Computed values

1. kyanite (Al2SiO5), -3% uniaxial strain along [001]: rigid-ion Morse (force field) atomic volume 9.0 A^3/atom; vs experiment: unstrained Al2SiO5 (P-1): volume = 9.14 Å³/atom (diffraction)
2. ordered Hf0.5Zr0.5N (space group P-1, no. 2): GGA-PBEsol atomic volume 11.6 A^3/atom
3. V4Zn5 (space group I4/mmm): GGA-PBEsol lattice parameter a 8.706 Å, c 3.160 Å, calculated density 7.359 g/cc, average distance from each atom to its closest neighbor 2.528 Å; vs experiment: a = 8.91, c = 3.224 Å (diffraction)
4. WSiC2 (space group P63mc), +3% biaxial strain in the (0001) plane: r²SCAN (remark: without LO-TO splitting) highest Γ-point phonon frequency 725 cm⁻¹
5. ordered Ge0.5Si0.5O2 (space group C222_1, no. 20), +2% uniaxial strain along [001], other dimensions held: PET-OMat-S (machine-learned potential) energy relative to the unstrained structure 0.754 meV per atom, uniaxial stress σ (positive in tension) 0.825 GPa
6. TiMoRu2 (space group P4/mmm, no. 123), +3% uniaxial strain along [001]: PET-OMAD-S (machine-learned potential) energy relative to the unstrained structure 7.974 meV per atom, uniaxial stress σ (positive in tension) 5.913 GPa
7. CrMnBi2 (space group Pnnm, no. 58): DFT-LDA density of states within about 0.2 eV of the Fermi energy 0.689 states/eV per atom, spin polarization near E_F 15.01 %, maximum local spin moment 3.066 μB
8. ScLuTi2O6 (space group P-3m1, no. 164), at 5 GPa: TPSS density of states within about 0.2 eV of the Fermi energy 0.412 states/eV per atom, spin polarization near E_F 52.49 %, maximum local spin moment 0.401 μB
9. Ca6PSbCl6 (space group P4/mmm, no. 123): PET-OMAD-S (machine-learned potential) (remark: without LO-TO splitting) highest Γ-point phonon frequency 317 cm⁻¹
10. CSi7 (space group I-42m, no. 121): GGA-PBEsol computed electronic band gap 0.25 eV
11. Ti2GaAl (space group Cmmm), +0.75% uniaxial strain along [010]: GGA-PBE atomic volume 16.1 A^3/atom
12. ordered In0.5Ga0.5Sb (space group P3m1, no. 156): MACE-MPA-0 (machine-learned potential) Hill-averaged shear modulus G_H 21.80 GPa, Young's modulus (Voigt–Reuss–Hill average) 56.21 GPa, elastic constant C11 74.74 GPa, elastic constant C12 34.60 GPa, elastic constant C13 23.81 GPa, elastic constant C33 85.84 GPa
13. Li3As (space group Pm-3m, no. 221): PET-OMAD-S (machine-learned potential) bulk modulus K 43 GPa
14. Sn2AsF (space group Pmn2_1, no. 31): rev-vdW-DF2 lattice parameter a 3.991 Å, lattice constant b 9.819 Å, c 5.190 Å, calculated density 5.410 g/cc, average distance from each atom to its closest neighbor 2.510 Å, distance from arsenic to the closest atom in its first coordination shell 2.679 Å
15. spinel CdGa2O4, +0.5% biaxial strain in the (001) plane: HSE06@PBE computed direct band gap 3.290 eV; vs experiment: unstrained CdGa2O4 (Fd-3m): band gap = 3.5 eV (powder, diffuse reflectance)
16. OsFeSb3As (space group Pm), +1.5% uniaxial strain along [010]: GGA-PBEsol maximum distance from As to its first-shell neighbors 2.780 Å, mean lateral strain ε_lat -0.277 %
17. RhCu (space group Pmma, no. 51), -1.2% uniaxial strain along [010]: GGA-PBE total magnetic moment per atom 0.36 μB per atom
18. TiSn2Si3O12 (space group P2, no. 3): PBE0+D3(BJ) computed direct band gap 6.065 eV
19. MoSSe, 2D form, -1% biaxial strain in its plane: GGA-PBEsol energy relative to the unstrained structure 3.268 meV per atom, mean normal membrane stress (tension positive) -1.631 N/m
20. ordered Cd0.5Hg0.5Se (space group P3m1, no. 156): r²SCAN atomic volume 29.3 A^3/atom
21. NbZrO4 (space group P4/mmm, no. 123): GGA-PBEsol enthalpy of formation -2.98 eV atom⁻¹
22. AlIn3Sb2Bi2 (space group Fmm2, no. 42): GGA-PBEsol computed electronic band gap 0.00 eV
23. NaLiNb2O6 (space group R3, no. 146), +1% biaxial strain in the (0001) plane: GGA-PBE lattice parameter a 5.447 Å, c 13.94 Å, calculated density 4.336 g/cc, average distance from each atom to its closest neighbor 1.963 Å, distance from lithium to the closest atom in its first coordination shell 2.173 Å, maximum distance from Li to its first-shell neighbors 2.338 Å
24. CrSiTe3, 2D form: GGA-PBE total magnetic moment per atom 0.60 μB per atom
25. Ta3NbC4 (space group R-3m): PET-MAD-S 1.6 (machine-learned potential) (remark: without LO-TO splitting) highest Γ-point phonon frequency 622 cm⁻¹
26. alpha-LiAlO2 (space group R-3m, no. 166): MACE-MPA-0 (machine-learned potential) enthalpy of formation -2.85 eV atom⁻¹; vs experiment: LiAlO2 (P41212): formation enthalpy = -1190 kJ/mol (298 K, Kubaschewski's thermochemical tables)
27. ordered Hf0.75Ti0.25N (space group Cmmm, no. 65), +2% biaxial strain in the (100) plane, other dimensions held: r²SCAN density of states within about 0.2 eV of the Fermi energy 0.367 states/eV per atom, energy relative to the unstrained structure 17.15 meV per atom, average in-plane stress (σ_xx + σ_yy)/2 (tensile > 0) 12.24 GPa
28. rutile SnO2: GGA-PBEsol computed direct band gap 1.137 eV; vs experiment: band gap = 3.6 eV (bulk)
29. ordered Sn0.125Si0.875 (space group Cm, no. 8), on the lattice of Si7Ge: GGA-PBEsol density of states within about 0.2 eV of the Fermi energy 0.042 states/eV per atom
30. Ba2AlTaO6 (space group Fm-3m, no. 225): AM05 softest optical mode frequency at q = 0 (negative if unstable) 138.7 cm⁻¹
31. rock-salt ScN (space group Fm-3m): GGA-PBEsol calculated density 4.401 g/cc, average distance from each atom to its closest neighbor 2.232 Å, lattice parameter a 4.465 Å, average distance from the Sc site to its 6 nearest neighbors 2.232 Å; vs experiment: density = 4.21 g/cm³ (cubic, theoretical density), a = 4.5 Å (rock salt)
32. ScGaN2 (space group R-3m): GGA-PBEsol softest optical mode frequency at q = 0 (negative if unstable) 134.1 cm⁻¹, average high-frequency dielectric constant 8.990, zero-frequency electronic refractive index (directional average) 2.998, linear birefringence (e-ray index minus o-ray index) -0.063